First-principles data

formula  space group  case  theory  remark  result  experimental value
amorphous In-Ga-Zn oxide (In:Ga:Zn = 5:1:6)  -  O atom (bonded to 1 In and 3 Zn at 1.92 to 2.09 Å), defect-free, quenched sample 3  LAK on r2SCAN geometries  such values missed their lab check; a learned potential made the glass  quadrupole coupling C_Q of ¹⁷O -2.10 MHz  -
cubic Y2O3  Ia-3  interstitial Mo  DFT-r2SCAN  -  distance from the Mo atom to its nearest neighbour, O (charge +6) 1.92 Å; distance from the Mo atom to its nearest neighbour, O (charge +5) 1.89 Å; distance from the Mo atom to its nearest neighbour, O (charge +4) 2.02 Å; distance from the Mo atom to its nearest neighbour, O (charge +3) 2.13 Å; distance from the Mo atom to its nearest neighbour, O (charge +2) 2.18 Å; distance from the Mo atom to its nearest neighbour, O (charge +1) 2.25 Å  -
a-InGaZnO (In:Ga:Zn = 3:1:2)  -  In atom (bonded to 6 O; 3.84 Å from the defect) at an O vacancy holding one H (charge -1; as H on metal; the missing O was bonded to 2 In and 2 Zn; nearest metals In at 1.3 Å, In at 1.7 Å, In at 2.8 Å, Zn at 3.8 Å and Ga at 3.8 Å)  LAK on r2SCAN geometries  such values missed their lab check, which had only other elements; a learned potential made the glass; metals trap two of the electrons, and in HSE06 such forms are almost never as stable as charge +1  quadrupole coupling C_Q of ¹¹⁵In -160 MHz  -
wurtzite AlN  P63mc  interstitial H, charge +1, no free-carrier scattering, 1e20 defects/cm³, averaged over directions  PBEsol (partly with r2SCAN force constants) + T-matrix and Boltzmann transport  the same calculation in r2SCAN missed its lab check on dopants that give free carriers; the defect's scattering is probably a little low; rough, as an atom is too loosely held to be harmonic  lattice thermal conductivity at 300 K (free paths limited by boundaries to 20 nm) 27.3 W/(m K); lattice thermal conductivity at 300 K (free paths limited by boundaries to 100 nm) 56.8 W/(m K); lattice thermal conductivity at 300 K (free paths limited by boundaries to 1000 nm) 88.7 W/(m K)  -
gaseous Co(CO)(NO)(OH2)  -  name: aqua(carbonyl)(nitrosyl)cobalt  binary-encounter-Bethe (BEB) theory on Hartree-Fock orbitals with an ωB97M-V threshold  not checked against measurements; its ionization threshold is unsure; Hartree-Fock's electronic state may differ from DFT's; spin-contaminated  total electron-impact ionization cross section at 8 eV 0.0977 Å²; total electron-impact ionization cross section at 10 eV 0.382 Å²; total electron-impact ionization cross section at 12 eV 0.726 Å²; total electron-impact ionization cross section at 15 eV 1.42 Å²; total electron-impact ionization cross section at 20 eV 2.88 Å²; total electron-impact ionization cross section at 30 eV 5.96 Å²  -
the aqueous cleavage of the Ga-As bond of Ga(OH)2(H2O)-AsH2 (a cluster model of GaAs) by acid hydrolysis with H3O⁺  -  6 further explicit waters, etchant at 1 mol/L, hydrolysis  PBE0-D3(BJ)/SMD//B3LYP-D4  this method missed its lab check; includes the metal's uptake of water; the metal may hold too few waters  Gibbs energy of the reactant complex relative to the separated reactants (25 °C) -35.2 kJ/mol; Gibbs energy of the first transition state relative to the separated reactants (3 H transfers, 25 °C) 35.2 kJ/mol; Gibbs energy of the intermediate relative to the separated reactants (with the bond whole and no new group other than water on the metal, 25 °C) 1.0 kJ/mol; Gibbs energy of the product complex relative to the separated reactants (25 °C) -14.1 kJ/mol  -
RuO2* → RuO* + O* on Ru(0001) already carrying 3.9 × 10¹⁴ CO/cm²  -  periodic surface cell of 1.02 square nanometres  harmonic transition-state theory on RPBE//rev-vdW-DF2  -  log10 of the forward rate constant in s⁻¹ (200 °C) 6.2; log10 of the forward rate constant in s⁻¹ (300 °C) 7.3; log10 of the forward rate constant in s⁻¹ (400 °C) 8.1; log10 of the backward rate constant in s⁻¹ (300 °C, per site at unit coverages) 6.4  -
decomposition of adsorbed SiIN(C(CH3)(NCH3))(CH3) to adsorbed N,N'-dimethylacetamidinate and adsorbed SiI over the Ni/Si-terminated (111) surface of NiSi  -  Me-amd: N,N'-dimethylacetamidinate  harmonic transition-state theory on rev-vdW-DF2  this method missed its lab check on barriers; the surface itself rearranges; a lower path, on which other bonds change too, may exist  log10 of the forward rate constant in s⁻¹ (200 °C) 7.0; log10 of the forward rate constant in s⁻¹ (300 °C) 7.9; log10 of the forward rate constant in s⁻¹ (400 °C) 8.5; log10 of the backward rate constant in s⁻¹ (300 °C, per site at unit coverages) 0.9  -
amorphous In-Ga oxide (In:Ga = 1:2)  -  O atom (bonded to 3 In and 1 Ga at 2.11 to 2.31 Å), defect-free, quenched sample 2  DFT-r2SCAN  such values missed their lab check; a learned potential made the glass  quadrupole coupling C_Q of ¹⁷O -2.26 MHz; field-gradient asymmetry η 0.86  -
Si3N4 with an amorphous structure  -  one Ne atom, energetically preferred site in one glass model, centered 2.59 Å from the nearest atom of the unperturbed network, closest approach Ne–N at 2.63 Å, guest at rest  r2SCAN+rVV10  a learned potential made the glass  Bader charge of Ne -0.05 e; largest displacement of an atom of the glass 0.05 Å; strain energy of the glass 0.02 eV  -
lone Ru adatom on W(110) with 0.5 ML of O preadsorbed at threefold hollows in a (2×1) pattern  -  -  r2SCAN+rVV10  this method missed its lab check on metal adatoms; one such structure, met by chance  adsorption energy from the free atom, once it has entered or rearranged the surface -5.441 eV  -
O vacancy in the near-interface region of amorphous HfO2 on a single MoS2 layer  -  a-HfO2 side, 5.2 Å from interface 1, site with 4 Hf nearest neighbors  HISS  one site in one model; one charge is only metastable; a nearby site is lower; a lower state of another sort isn't counted; not converged with the cell's size; a lower structure may be missing; the same calculation in HSE06 missed its lab check  transition level above valence band of monolayer MoS2 (+2/+1) 3.35 eV; transition level above valence band of monolayer MoS2 (+2/0) 3.07 eV  -
O2 as a molecular interstitial in an amorphous oxide with cation composition In:Zn = 1:5  -  void-adjacent site average  DFT-HSE06  a learned potential made the glass; not checked against measurements, and a related check on crystals missed  transition level below conduction band (-1/-2) 0.35 eV  -
an O vacancy holding one H in amorphous In-Ga-Zn oxide (In:Ga:Zn = 2:1:2)  -  Fermi level at the conduction band minimum, against ½O2 and ½H2  DFT-HSE06  a learned potential made the glass; not checked against measurements  standard deviation over sites of the formation energy (charge +1) 0.34 eV  -
bond cleavage in isolated TeCl(SH)⁻ giving TeCl⁻ + SH  -  -  ωB97M-V//ωB97X-D3(BJ)  not checked against measurements  dissociation energy at 0 K 1.87 eV  -
hydrogen adatom layer on the silicon-terminated (112) surface of the tetragonal polymorph of WSi2  -  periodic surface cell of 1.24 square nanometres  RPBE//rev-vdW-DF2  not checked against measurements; lies above a mixture of thinner and denser layers in rev-vdW-DF2  mean formation energy per adsorbate (14.5 per nm², against H2(g)) -0.10 eV  -
gaseous CH2P(O)(OH)2  -  -  ωB97M-V//ωB97X-D3(BJ)  not checked against measurements  adiabatic electron affinity 1.89 eV  -
Ru on W's site in amorphous W2N  -  mean over sites  DFT-r2SCAN  not checked against measurements; a learned potential made the glass  substitution energy (against bulk Ru and bulk W) -0.14 eV  -
Al(CH3CH(CH3)O)I adsorbed on Al-terminated γ-TiAl(110)  -  -  rev-vdW-DF2  this method missed its lab check  formation energy (against Al(s), CH4(g), H2O(g), HI(g) and H2(g)) -1.71 eV  -
a-InGaZnO4 (cooling rate 270 K/ps)  -  Ga atom (bonded to 6 O at 1.89 to 2.16 Å), melt-quench model no. 8, without defects  HSE06 on r2SCAN geometries  such values missed their lab check; a learned potential made the glass  quadrupole coupling C_Q of ⁷¹Ga -7.4 MHz  -
a-InGaZnO (In:Ga:Zn = 4:1:1)  -  In atom (bonded to 6 O; 3.64 Å from the defect) at interstitial H (charge -1; as a hydroxyl; nearest metals Ga at 2.3 Å, In at 2.4 Å, In at 2.6 Å, Zn at 2.7 Å and In at 2.7 Å)  LAK on r2SCAN geometries  such values missed their lab check, which had only other elements; a learned potential made the glass; metals trap two of the electrons, and in HSE06 such forms are almost never as stable as charge +1  quadrupole coupling C_Q of ¹¹⁵In 162 MHz  -
shorted metal-ferroelectric-metal structure of Pca2_1 Hf0.5Zr0.5O2(001) with W(110) as top and bottom electrodes  -  8 cation planes thick, ordered alloy, bcc W strained to fit the film, abrupt single-domain model, polarization counted from cubic fluorite, with 1/6 O removed for each outermost cation at its top interface, polarized away from the top interface  r2SCAN+rVV10  the same calculation in HSE06 missed its lab check  electron barrier (interface that the polarization points away from) 1.57 eV; electron barrier (interface that the polarization points toward) 1.91 eV; hole barrier (interface that the polarization points away from) 3.05 eV; hole barrier (interface that the polarization points toward) 2.71 eV  -
MoCl5 adsorbed on the Si-terminated (112) surface of tetragonal MoSi2  -  -  RPBE//rev-vdW-DF2  the same calculation in rev-vdW-DF2 missed its lab check on binding energies; some starts fell apart, so it may be short-lived  harmonic free energy of adsorption at 10 Pa (200 °C) -0.45 eV; harmonic free energy of adsorption at 10 Pa (300 °C) -0.16 eV; harmonic free energy of adsorption at 10 Pa (400 °C) 0.13 eV  -
BaPt  P63/mmc, No. 194  -  DFT-r2SCAN  -  lattice constant a 5.081 Å; lattice constant c 5.455 Å  a = 5.057, c = 5.42 Å (293 K, diffraction)